DFT results

Bi2UO6 (P-3m1, No. 164) by r²SCAN => volume 13.9 Å³/atom
BiSrPbSbO6 (F-43m, No. 216) by r²SCAN50 => volume 14.7 Å³/atom
Ag5Si (Amm2), +3% uniaxial strain along [100] by r²SCAN => volume 17.1 Å³/atom
Ruddlesden-Popper TiSr2O4, +1.5% [110] uniaxial strain by GGA-PBEsol => volume 13.5 Å³/atom [lab value: unstrained TiSr2O4 (I4/mmm): volume = 13.58 Å³/atom (diffraction)]
CoGaF6 (R-3, No. 148), -0.75% [0001] uniaxial strain by CHGNet 0.3.0 (machine-learned potential) => volume 12.4 Å³/atom
Cu2AgPt (Pmm2, No. 25) by SevenNet-0 (machine-learned potential) => volume 14.6 Å³/atom
Ga4Co3Pt (R3, No. 146), AFM stacking of FM (0001) layers by r²SCAN => volume 13.2 Å³/atom
AlNb2N (P63/mmc, No. 194), under biaxial strain of +1.2% in the (10-10) plane by r²SCAN => volume 14.1 Å³/atom
V2Nb2C3N (R-3m, No. 166) by GGA-PBEsol => volume 9.8 Å³/atom
Ga3Co2Ta3 (P-62m, No. 189) by PET-OMat-S (machine-learned potential) => volume 15.3 Å³/atom
B2 VRu (Pm-3m) by PET-OMat-S (machine-learned potential) => volume 13.6 Å³/atom [lab value: volume = 13.50 Å³/atom (diffraction)]
LaCoGe (I41md) by r²SCAN => volume 20.9 Å³/atom [lab value: LaCoGe (P4/nmm): volume = 20.60 Å³/atom (diffraction)]
Y2S2Se (R-3m, No. 166) by rev-vdW-DF2 => volume 26.2 Å³/atom
Al2AgS4 (P-42m, No. 111) by r²SCAN => volume 22.0 Å³/atom
ordered Ge0.8Si0.2C (Cm, No. 8), +1% [010] uniaxial strain by r²SCAN => volume 11.9 Å³/atom
davemaoite (CaSiO3) (Pm-3m, No. 221) by HSE => volume 9.1 Å³/atom [lab value: CaSiO3 (P-1): volume = 13.26 Å³/atom (diffraction)]
CaAs (P63/mmc, No. 194), starting from the NiAs-type structure by PET-MAD-S 1.6 (machine-learned potential) => volume 26.3 Å³/atom [lab value: CaAs (P-62m): volume = 26.39 Å³/atom (diffraction)]
MnP-type PdSi (Pnma, No. 62), +0.75% [010] uniaxial strain by GGA-PBEsol => volume 14.6 Å³/atom [lab value: unstrained PdSi (Pnma): volume = 14.51 Å³/atom (diffraction)]
MnH2 (I4/mmm, No. 139), at a pressure of 15 GPa by GGA-PBEsol (remark: not the ground state) => volume 4.9 Å³/atom
AlCoU (P-62m, No. 189), under biaxial strain of +0.75% in the (0001) plane by GGA-PBEsol => volume 16.0 Å³/atom
NiLuP2 (P4/nmm, No. 129) by MACE-MPA-0 (machine-learned potential) => volume 15.8 Å³/atom
Ta3P4 (Immm, No. 71) by MS-PBEl => volume 15.3 Å³/atom
Os2PO5 (I41/amd, No. 141) by CHGNet 0.3.0 (machine-learned potential) => volume 11.8 Å³/atom
YbRbSe2 (P63/mmc, No. 194) by HSE => volume 29.5 Å³/atom
HfKS2 (R-3m, No. 166) by GGA-PBEsol (remark: doubtful: two programs disagree under PBEsol) => volume 21.2 Å³/atom
Sn2SiGeO8 (I-4m2, No. 119) by r²SCAN => volume 11.0 Å³/atom
CuV7 (I4/mmm, No. 139) by r²SCAN+rVV10 => volume 12.9 Å³/atom
SnTlCaNa (F-43m, No. 216) by r²SCAN => volume 27.7 Å³/atom
Ir3Co (I4/mmm, No. 139) by GGA-PBEsol => volume 13.2 Å³/atom
AlAuAg2 (P4/mmm, No. 123) by GGA-PBEsol => volume 16.3 Å³/atom
NbW2Mo8 (C2/m) by MACE-MPA-0 (machine-learned potential) => volume 16.0 Å³/atom
TiMo3 (Immm) by EAM (force field) => volume 16.0 Å³/atom